DFT results

According to DFT (PBEsol), cubic Ni₃In (space group Pm-3m, no. 221) (uniaxial strain ∥ [001]: +2.4%, transverse dimensions constant) has a theoretical Eg of 0.00 eV. When unstrained Ni3In (P63/mmc) is measured, the band gap is 0 eV (a metal, no gap).
At the r²SCAN+rVV10 level, θ-manganese mononitride (uniaxial strain ∥ [110]: +3%, transverse dimensions constant) shows a mean density of states in a window of roughly ±0.4 eV centred on EF of 0.298 states/eV per atom, a maximum local spin moment of 3.479 μB, an E_strain of 7.435 meV per atom and a uniaxial tensile stress (negative in compression) of 8.357 GPa. When unstrained MnN (theta-MnN, tetragonally distorted NaCl type, I4/mmm) is measured, the ordered moment is 3.3 μB (for Mn, 300 K, neutron powder diffraction).
According to PET-MAD-S 1.6 (machine-learned potential), triclinic RbCdYBr₅Cl (space group P1, no. 1) has a ΔEf of -1.95 eV atom⁻¹.
At the DFT (PBEsol) level, triclinic BaBO₃ (space group P1, no. 1) (under 1.5 GPa) (remark: doubtful: two programs disagree under PBEsol) shows an atomic volume of 14.9 Å3/atom.
At the HSE06 hybrid DFT level, cubic Cs₂NaLuF₆ (space group Fm-3m, no. 225) shows a theoretical Eg of 9.03 eV.
At the DFT (PBEsol) level, trigonal Sn₆O (space group P-31m, no. 162) shows a ΔEf of -0.17 eV atom⁻¹.
At the HSE06 hybrid DFT level, tetragonal TaPd (space group P4/nmm, no. 129) (under uniaxial strain of +1.6% in the [100] direction) shows a mean density of states in a window of roughly ±0.2 eV centred on EF of 0.371 states/eV per atom, a mean magnitude of the group velocity on the Fermi surface of 5.909 10⁵ m/s, an E_strain of 2.078 meV per atom and a uniaxial tensile stress (negative in compression) of 2.398 GPa.
At the rVV10 level, Ca2CdI6 (space group C2/m) shows an atomic volume of 38.9 Å3/atom.
According to MACE-MPA-0 (machine-learned potential), monoclinic Hf₄NbMoC₆ (space group C2/m, no. 12) has a B0 of 305 GPa.
At the r2SCAN meta-GGA level, monoclinic Li₂CaThTe₄ (space group P2/m, no. 10) shows a hole conductivity effective mass (directional harmonic mean) of 0.754 mₑ.
At the DFT (PBEsol) level, rhombohedral La₂GaSe (space group R-3m, no. 166) shows a mean density of states in a window of roughly ±0.2 eV centred on EF of 0.598 states/eV per atom, an isotropic shear modulus μ (Hill approximation) of 27.58 GPa, a Young's modulus (Voigt–Reuss–Hill average) of 72.01 GPa, a second-order elastic constant C11 of 95.51 GPa, a second-order elastic constant C12 of 32.22 GPa and a second-order elastic constant C13 of 53.01 GPa.
According to HSE12s, orthorhombic TaNbP₂ (space group Pmm2, no. 25) (ε_biax = +0.75% in the (010) plane) has a mean density of states in a window of roughly ±0.2 eV centred on EF of 0.079 states/eV per atom, an E_strain of 1.942 meV per atom and a mean in-plane stress σ∥ (positive = tensile) of 2.631 GPa.
According to DFT (PBEsol), Lu2Al2GaN5 (space group R-3m) (-3.6% uniaxial strain along [1-100]) has a static εr of 44.3.
According to GAM, cubic PtCuAl₂ (space group Fm-3m, no. 225) has a B0 of 150 GPa.
At the DFT (PBEsol) level, tetragonal RbNaCa₂P₂ (space group P4mm, no. 99) (remark: doubtful) shows a mean clamped-ion dielectric constant of 6.181 and a long-wavelength refractive index n∞ averaged over polarisation directions of 2.486.
At the RPA@r²SCAN level, hexagonal BaPd₂ (space group P6/mmm, no. 191) (remark: doubtful: it includes the strain energy of another functional's geometry) shows a ΔEf of -0.47 eV atom⁻¹.